First-principles data

With LDA, we obtain for the Ge2SSe(0 1 0) surface [No. 8] (3.8 Å thin film) an E_vac − E_VBM of 5.31 eV. When Ge2SSe (alloy, Pnma) is measured, the ionisation energy is 5.6 eV (XPS).
With PBEsol, we obtain for a (1 0 0)-oriented surface of ZrGeO4 (zirconium germanate) [No. 119] (7.7 Å thin film) an E_vac − E_VBM of 6.60 eV.
With RPBE+D3, we obtain for a two-dimensional structure of BiSb3Se2Te4 [No. 8] (3-layer slab) (remark: doubtful) an E_vac − E_VBM of 4.39 eV.
With PBEsol+D3, we obtain for a two-dimensional structure of Sn2SSe3 [No. 6] (1 layer thick) (remark: doubtful) an E_vac − E_VBM of 6.01 eV.
With revPBE, we obtain for the SnSi5(11-20) surface [No. 156] (hydrogen-terminated film, 7.9 Å thick) an E_vac − E_VBM of 4.62 eV.
Calculations on the AlGa3S6(0 1 0) surface [No. 8] (5.5 Å thin film) with PBE+D3 (remark: doubtful: the cells may differ in a second way, such as a distortion that only some of them made, so their differences needn't come from the stated change) yield an E_vac − E_VBM of 5.65 eV.
With PBEsol, we obtain for a sheet of In3TeSeS (remark: doubtful) an E_vac − E_VBM of 5.78 eV.
With LDA, we obtain for the AlIn2N3(1 0 0) surface [No. 36] (10.3 Å thin film) an E_vac − E_VBM of 5.38 eV.
With PBE, we obtain for the (110) surface of chalcopyrite CuGaSe2 [I-42d] (10.0 Å film) an E_vac − E_VBM of 5.16 eV.
With PBE0@PBE, we obtain for a (0 0 1)-oriented surface of sellaite (magnesium fluoride) (9.3 Å thin film) an E_vac − E_VBM of 10.28 eV.
Calculations on a sheet of Ga2SeS [P3m1] (2 layers) with optB88-vdW yield an E_vac − E_VBM of 5.76 eV.
With HSE06@PBE, we obtain for the B1 strontium oxide(1 1 0) surface (3.6 Å thin film) an E_vac − E_VBM of 4.38 eV.
With HSE06, we obtain for the wurtzite mercury telluride(11-20) surface (9.2 Å thin film) an E_vac − E_VBM of 5.46 eV. Experiment gives HgTe (F-43m) an ionisation energy of 5.5 eV (photoelectric threshold).
With PBE, we obtain for the AlInBAs3(11-20) surface [No. 156] (3.9 Å thin film) an E_vac − E_VBM of 5.41 eV.
With PBE+D3(BJ), we obtain for the GaInO3(0001) surface [No. 148] (14.1 Å thin film) an E_vac − E_VBM of 6.25 eV.
Calculations on the β-germanium nitride(0001) surface (4.6 Å thin film) with PBEsol yield an E_vac − E_VBM of 6.14 eV.